Simulation summary

LuKO2 in R-3m
functional: PBEsol
atomic volume: 17.6 Å³/atom

Zr2TiCrN4 in Imma
functional: SevenNet-l3i5 (machine-learned potential)
atomic volume: 10.8 Å³/atom

Sn2SSe3 in Cm, ordered, space group Cm, 46% unlike pairs
functional: rVV10
atomic volume: 32.0 Å³/atom

Cs4Mg2Cd2Sb3As in Fmm2, at 2 GPa
functional: r²SCAN
atomic volume: 32.8 Å³/atom

KHSeO3 in P-1
functional: MACE-MPA-0 (machine-learned potential)
atomic volume: 16.0 Å³/atom

Sr2LiAgIn4Si2 in Amm2
functional: r²SCAN+SOC
atomic volume: 24.1 Å³/atom

SrCaCu2As2 in P-3m1
functional: PET-OMAD-S (machine-learned potential)
atomic volume: 20.5 Å³/atom

SnGe4Si7 in Cm, -1% biaxial strain in the (010) plane
functional: PET-OMat-S (machine-learned potential)
atomic volume: 22.3 Å³/atom

Cu2HgSiS2TeSe in P1, (001) biaxial strain, ε = -4.5%
functional: HSE06
atomic volume: 21.5 Å³/atom

MgZn6S6Se in R3m, at 1.5 GPa
functional: PET-OMat-S (machine-learned potential)
atomic volume: 20.6 Å³/atom

CsYbO2 in R-3m
functional: HSE06
atomic volume: 17.6 Å³/atom

C19Cr2Fe3O19Sb2 in P-1, -1% uniaxial strain along [010]
functional: r²SCAN+rVV10
atomic volume: 15.1 Å³/atom
measured: unstrained C19Cr2Fe3O19Sb2 (P-1): volume = 16.67 Å³/atom (293 K, diffraction)

V5Se4 in I4/m
functional: PBEsol
atomic volume: 15.3 Å³/atom

CoAlNO in Pmc21
functional: HSE06
remark: not the ground state
atomic volume: 11.0 Å³/atom

C5H4N2Se2 in P21/m
functional: r²SCAN+D3(BJ)
atomic volume: 11.8 Å³/atom

RhPd5 in Cmmm
functional: r²SCAN
atomic volume: 14.7 Å³/atom